crystal & symmetry & system & method & remark & result & experiment \\
\hline
PdNi₂ (112̄0) & P3̄m1, #164 & film thickness 6.5 Å & GGA-PBEsol & - & average nearest-neighbor distance ⟨dNN⟩ 2.406 Å; film thickness t from the outermost nuclear positions 5.413 Å; smallest interatomic separation 2.336 Å & - \\
TaNbP2 & Pmm2 & - & optB86b-vdW & - & mean density of states in a window of roughly ±0.4 eV centred on EF 0.226 states/eV per atom & - \\
ScAlN2 & P4/mmm & (110) surface, 6.5 Å film & GGA-PBEsol & - & ionization potential 3.7 eV & - \\
Pb₅S₄Se & I4/mmm, #139 & - & PET-MAD-S 1.6 (machine-learned potential) & without LO-TO splitting & ω_max(Γ) 223 cm^-1 & - \\
Y2Al3SnSi & Cm & (010) surface, 8.2 Å film & GGA-PBEsol & - & average nearest-neighbor distance ⟨dNN⟩ 2.721 Å; film thickness t from the outermost nuclear positions 7.099 Å; smallest interatomic separation 2.519 Å & - \\
HfTiSi2 & - & (100) film, about 7 Å thick (on the ordered crystal's own axes), with Nb for the outermost Ti & HSE03 & doubtful: this k-mesh is coarse for a metal & work function 3.9 eV & - \\
InB3P2Sb2 & R3m & (11-20) surface, 7.4 Å film & GGA-PBE & - & computed minimum vertical band gap 0.849 eV & - \\
TaNb3AsP3 & Cm & (010) surface, 6.7 Å film & optB88-vdW & - & work function 4.9 eV & - \\
Sn2S3Se & P3m1 & Te substituting for S (site 3 of 3), 1 in 12 & PBE0@PBE & - & computed largest energy gap near the Fermi level 1.828 eV; computed electronic gap between occupied and empty levels 1.828 eV & - \\
LaFe₂AsN (100) & Cmcm, #63 & film thickness 7.7 Å & GGA-PBEsol & doubtful & specific surface energy 1.8 J m-2 & - \\
CrZn2Te3 & Imm2 & - & GGA-PBE & - & magnetic moment per atom 0.7 Bohr magnetons per atom & - \\
WMoS3Se & P3m1 & Nb substituting for W, 1 in 4 & rev-vdW-DF2 & - & a 3.228 Å; cell length c 12.37 Å; mean dopant-site bond length (CN = 6) 2.454 Å; atomic volume change ΔΩ/Ω0 0.243 % & - \\
HfPt₃Se₈ & P2/m, #10 & 2D sheet, 1L & PBE+D3(BJ) & - & average nearest-neighbor distance ⟨dNN⟩ 2.536 Å; geometric thickness (center to center of the outermost atoms) 3.213 Å; a 3.715 Å; lattice constant b 12.45 Å & - \\
TaNb2N3 & P-6m2 & (11-20) surface, 5.9 Å film & GGA-PBEsol & - & average nearest-neighbor distance ⟨dNN⟩ 2.098 Å; film thickness t from the outermost nuclear positions 4.204 Å; smallest interatomic separation 2.031 Å & - \\
perovskite lanthanum lutetium oxide (100) & - & film thickness 12.0 Å & PBE+D3(BJ) & - & computed energy band gap 3.1 eV & LaLuO3 (Pnma): optical gap = 5.6 eV (at an unstated temperature, on a single crystal) \\
LuHf₂Zr & P6̄m2, #187 & - & MACE-MPA-0 (machine-learned potential) & - & lowest optical-branch frequency at the BZ center (negative for an imaginary mode) 44.73 cm^-1 & - \\
SnSi₂O₆ & C2, #5 & In on the Sn site (In_Sn), 1-in-4 replacement & GGA-PBEsol & - & substitution energy E_sub 2.4 eV & - \\
ScGaAl₂N₄ (010) & Cm, #8 & film thickness 4.9 Å & GGA-PBE & - & specific surface energy 1.7 J m-2 & - \\
TiFeB₂ & Pmn2₁, #31 & - & r²SCAN & not the ground state; doubtful: it includes the strain energy of another functional's geometry & formation energy -0.6 eV per atom & - \\
GeSiO₃ & R3̄, #148 & 2D sheet, 1L & LDA & - & ionization potential 6.1 eV & - \\
PtAsBr & P3m1 & sheet, 3 layers & GGA-PBE & doubtful: the smearing may have much effect on the result & computed minimum vertical band gap 0.909 eV & - \\
orthorhombic palladium monogermanide & - & - & AM05 & - & mean density of states in a window of roughly ±0.4 eV centred on EF 0.277 states/eV per atom & - \\
Hf₂Ti₃N₅ & I4/mmm, #139 & - & revTPSS & - & mean density of states in a window of roughly ±0.4 eV centred on EF 0.382 states/eV per atom & - \\
Sn₃PtSe₂S₆ & R3̄m, #166 & - & WC & - & me* 0.63 m_0 & - \\
Mg₂TiGeO₆ & R3, #146 & - & r²SCAN & - & mass density 4.418 g cm⁻³; average nearest-neighbor distance ⟨dNN⟩ 1.903 Å; a 5.009 Å; cell length c 13.75 Å; average distance from Ti to its 6 nearest neighbors 1.978 Å; average distance from Ge to its 6 nearest neighbors 1.917 Å & - \\
In2AlP3 & P-3m1 & neutral P vacancy (next to 3 Al and 3 In), 24-atom cell & GGA-PBEsol & - & mean density of states in a window of roughly ±0.4 eV centred on EF 0.307 states/eV per atom & - \\
Bi₄Te₂Se & R3̄m, #166 & - & SevenNet-0 (machine-learned potential) & - & G_VRH 7.74 GPa; VRH Young's modulus 21.02 GPa; second-order elastic constant C11 45.46 GPa; second-order elastic constant C12 19.35 GPa; second-order elastic constant C13 18.78 GPa; second-order elastic constant C33 26.44 GPa & - \\
monoclinic InGaO₃ (100) & C2/m, #12 & film thickness 6.4 Å & GGA-PBEsol & - & specific surface energy 0.5 J m-2 & - \\
Ga₃AlIn₂N₆ (101̄0) & P31m, #157 & film thickness 9.9 Å & PBE+D3(BJ) & - & ionization potential 5.4 eV & - \\
AlIn3GaP3As2 & Pm & - & GGA-PBEsol & - & mass density 4.679 g cm⁻³; average nearest-neighbor distance ⟨dNN⟩ 2.472 Å; a 7.073 Å; lattice constant b 4.101 Å; cell length c 16.90 Å; cell angle beta (conventional cell) 97.92 degrees & - \\
ZnS (zinc sulfide) & P4₂/mnm, #136 & (001) facet, film thickness 7.6 Å & PBE+D3(BJ) & doubtful: it includes the strain energy of another functional's geometry & specific surface energy 0.7 J m-2 & - \\
Sn₂PbTe₃ & C2/m, #12 & - & mBJ & - & computed energy band gap 0.6 eV & - \\